alpha-PbO2-type stannic oxide [Pbcn], +0.8% isotropic strain within the (001) plane
functional: PBEsol
mean atomic volume: 12.0 Å3/atom
observed: unstrained SnO2 (P42/mnm): volume 11.92 Å³/atom (diffraction)

TiRuAl intermetallic [P-62m]
functional: optB86b-vdW
mean atomic volume: 15.0 Å3/atom

ordered HgS0.5Se0.5 [P-4m2]
functional: PBEsol
mean atomic volume: 27.1 Å3/atom

rock-salt LaP [Fm-3m]
functional: PBEsol
mean atomic volume: 26.7 Å3/atom
observed: volume 27.34 Å³/atom (diffraction)

YAu2Tl intermetallic [Fm-3m]
functional: PBEsol
mean atomic volume: 21.0 Å3/atom

CuPSe [Pnma]
functional: PBEsol
mean atomic volume: 18.9 Å3/atom

potassium beryllium antimonide KBeSb [P-6m2]
functional: vdW-DF2
mean atomic volume: 29.2 Å3/atom

Al5N4P [Imm2]
functional: PET-OMat-S (machine-learned potential)
mean atomic volume: 12.1 Å3/atom

ordered GaAs0.4Sb0.6 [R-3m]
functional: HSE06
mean atomic volume: 21.7 Å3/atom

Bi4Se4I3Cl [Cm]
functional: rVV10
mean atomic volume: 34.4 Å3/atom

copper scandium zirconium oxide CuSc2ZrO [P4/mmm]
functional: mBEEF
mean atomic volume: 16.4 Å3/atom

yttrium vanadium sulfide YVS4 [I41/amd]
functional: r2SCAN
mean atomic volume: 24.1 Å3/atom

thoreaulite (SnTa2O6)
functional: MACE-MPA-0 (machine-learned potential)
mean atomic volume: 13.4 Å3/atom
observed: SnTa2O6 (Cc): volume 12.85 Å³/atom (diffraction)

Ag4Cl3Br [I-42m], -0.75% uniaxial strain along [001]
functional: GFN1-xTB (tight binding)
mean atomic volume: 28.6 Å3/atom

magnesium platinum palladium germanide Mg4PtPdGe2 [P-6m2]
functional: BEEF-vdW
mean atomic volume: 18.4 Å3/atom

Mg3V2O8 [Cmce]
functional: r2SCAN
mean atomic volume: 11.0 Å3/atom